Computed values

In the lab, AsBO4 (I-4) shows a volume of 11.26 Å³/atom (diffraction).
Q: What does MACE-MPA-0 (machine-learned potential) give for cristobalite-type AsBO4?
A: The volume is 12 A^3/atom.

Task: estimate the PBEsol result for GeSnC2 (P-4m2) (remark: without LO-TO splitting).
Answer: ω_max(Γ) 683 cm^-1

Task: estimate the PBEsol result for Sc3SnC (Pm-3m).
Answer: volume 18 A^3/atom

Task: estimate the LDA result for HI3K4 (Pm-3m).
Answer: bulk modulus K 16 GPa